DFT results

| Crystal | Space group | Case | Method | Remark | Result | expt. |
|---|---|---|---|---|---|---|
| delta′-NbN | P6_3/mmc, hexagonal | at 5 GPa | DFT-PBEsol | - | volume per atom 10.2 Å³ per atom | NbN (P63/mmc) at ambient pressure: volume = 10.55 Å³/atom (diffraction) |
| Ge2Ta2O7 | Fd-3m, cubic | - | MACE-MPA-0 (machine-learned potential) | - | formation energy -2.28 eV/atom | - |
| indium gallium aluminum antimonide (In2Ga2AlSb5) | Imm2, orthorhombic | -3% biaxial strain in the (001) plane | DFT-PBE | - | first-shell Al bond distance (max.) 2.679 Å; relative change in the (001) interplanar spacing 2.793 % | - |
| barium cobalt palladium silicide (Ba4CoPd4Si5) | Cmcm, orthorhombic | - | DFT-PBE | - | magnetic moment 0.00 μB/atom | - |
| FeCoPd2 | I-4m2 | - | EAM (force field) | - | Voigt–Reuss–Hill shear modulus 53.57 GPa; Young's modulus (Voigt–Reuss–Hill average) 146.8 GPa; C11 222.7 GPa; C12 176.8 GPa; C13 168.4 GPa; C33 227.8 GPa | - |
| ordered Mg0.25Zn0.75O | Cm, monoclinic | P3m1 order | PBE+D3(BJ) | doubtful: it includes the strain energy of another functional's geometry | E − E(Pm order, 38% unlike pairs) 1.130 meV per atom | - |
| Zn2HfSnO6 | R3 | at 4 GPa | DFT-PBEsol | without LO-TO splitting | top zone-centre optical mode 739 cm-1 | - |
| CdI2-type HfSe2 | - | +1.5% biaxial strain in the (0001) plane | DFT (LDA) | doubtful: the gap is so narrow that the bands may be inverted | m_h* (harmonic average over directions) 0.378 m_0 | - |
| NbCo2Pt | P4/mmm | - | DFT (r2SCAN) | - | mean density of states in a window of roughly ±0.2 eV centred on E_F 0.324 states/eV per atom; average band velocity magnitude at E_F 3.694 10⁵ m/s; spin polarization around the Fermi energy -45.69 %; highest spin moment of any atom 0.802 μB | - |
| calcium lutetium tantalum oxide (Ca2LuTaO6) | P4/mmm, tetragonal | - | DFT-PBE | - | lowest zone-center optical phonon frequency (negative if imaginary) -206.1 cm-1 | - |
| HfZrS2Se2 | - | ultrathin sheet, -2% biaxial strain in its plane | HSE03 | - | calculated minimum direct energy gap 0.971 eV | - |
| CaHgBi | P-62m | - | DFT-PBE | doubtful: it includes the strain energy of another functional's geometry | formation energy -0.54 eV/atom | - |